AgAuI6Pb2 in Pm by r2SCAN+rVV10 → cell volume per atom 37.6 Å3/atom
Ba2O9Si2Zn3 in R3 by DFT (r2SCAN) → cell volume per atom 14.2 Å3/atom
CuMnSb2 in P-3m1 by DFT (r2SCAN) → cell volume per atom 20.2 Å3/atom
AuInTm in P-62m by DFT (r2SCAN) → cell volume per atom 22.0 Å3/atom
I2La3N5Ti2 in I4/mmm by DFT (r2SCAN) → cell volume per atom 19.8 Å3/atom
sodium cyanate in R3m by DFT (r2SCAN) → cell volume per atom 13.9 Å3/atom [lab value: volume 13.93 Å³/atom (diffraction)]
P2S6Sn in R3 by r2SCAN+rVV10 → cell volume per atom 22.6 Å3/atom
AlH6KMg in P312 by hybrid DFT (HSE06) → cell volume per atom 13.2 Å3/atom
Cs2N2Si in Ibam by DFT (r2SCAN) → cell volume per atom 23.4 Å3/atom
rubidium cobalt trichloride in Pm-3m by r2SCAN+rVV10 → cell volume per atom 23.0 Å3/atom
CrF2O in I41/amd by r2SCAN+U → cell volume per atom 15.3 Å3/atom
Cl4I2Sr3 in R-3m by r2SCAN+rVV10 → cell volume per atom 33.9 Å3/atom
Mn2Na3O6Sb in C2/m by DFT (r2SCAN) → cell volume per atom 11.7 Å3/atom [lab value: volume 11.72 Å³/atom (298 K, diffraction)]
CoPd2Rh2Sr in Cmmm by DFT (r2SCAN) → cell volume per atom 17.5 Å3/atom
Ni2SnZr2 in P4/mbm, no spin by DFT (r2SCAN) → cell volume per atom 17.1 Å3/atom [lab value: Ni2SnZr2 (P4/mbm): volume 17.05 Å³/atom (diffraction)]
GeTeU in P4/nmm by DFT (r2SCAN) → cell volume per atom 25.9 Å3/atom [lab value: GeTeU (I4/mmm): volume 24.73 Å³/atom (diffraction)]